## Ba3HfTi2O9 (P-3m1)
GGA-PBEsol results
volume: 13.1 Å³/atom

## trigonal ZnSrLiF6 (#149), -0.75% (0001) biaxial strain
MACE-MPA-0 (machine-learned potential) results
volume: 14.1 Å³/atom

## tetragonal Ga2Cd2Sr (#139)
r²SCAN results
volume: 23.4 Å³/atom

## monoclinic NbOI3 (#12)
HSE06+D3(BJ) results
volume: 29.2 Å³/atom

## orthorhombic In2CaO4 (#63)
MACE-MPA-0 (machine-learned potential) results
volume: 13.1 Å³/atom

## Cs2P2SO5 (Imm2)
PET-OMat-S (machine-learned potential) results
volume: 25.5 Å³/atom

## rhombohedral Ta2CSn (#166)
HSE results
volume: 15.8 Å³/atom

## Cd3ZnSe4 (I-42m)
MS-PBEl results
volume: 27.7 Å³/atom

## monoclinic In2Ag2TeSe3 (#5)
r²SCAN results
volume: 29.5 Å³/atom

## monoclinic WMoTa10 (#12), +0.75% (001) biaxial strain
HSE results
volume: 17.8 Å³/atom

## β-Sn (#141), uniaxially strained by +1.5% along [110]
GGA-PBEsol results
volume: 27.0 Å³/atom
lab value: unstrained Sn (I41/amd): volume = 27.05 Å³/atom (diffraction)

## triclinic Ru3As2P10 (#1)
HSE results
volume: 15.9 Å³/atom

## rhombohedral RhZnF6 (#148)
GGA-PBEsol results
volume: 12.3 Å³/atom

## InCdGaF6 (P312), +3.6% biaxial strain in the (0001) plane
r²SCAN results
volume: 17.1 Å³/atom

## tetragonal Al3In2P5 (#119), at 1 GPa
vdW-DF3-opt2 results
volume: 22.3 Å³/atom

## rhombohedral Al2GaIn2N5 (#160), uniaxially strained by +2% along [1-100]
SevenNet-0 (machine-learned potential) results
volume: 13.1 Å³/atom

## chalcopyrite-type BeSiP2
GGA-PBEsol results
volume: 16.5 Å³/atom

## rhombohedral InKLi2Cl6 (#148)
GGA-PBEsol results
volume: 26.0 Å³/atom

## orthorhombic CuNiZr4 (#65)
HSE results
volume: 18.9 Å³/atom

## Sr2InTaO6 (C2/m)
HSE results
volume: 13.4 Å³/atom
lab value: volume = 13.61 Å³/atom (diffraction)

## monoclinic Ca3Sr3GeO8 (#12), +1.5% (001) biaxial strain
GGA-PBEsol results
volume: 15.5 Å³/atom

## Nb6AlBi (Pm-3)
r²SCAN results
volume: 18.4 Å³/atom

## triclinic CdAgCuGeS2Te2 (#1)
r²SCAN results
volume: 25.4 Å³/atom

## SbAlO2S (P4mm)
DFT-LDA results
volume: 14.3 Å³/atom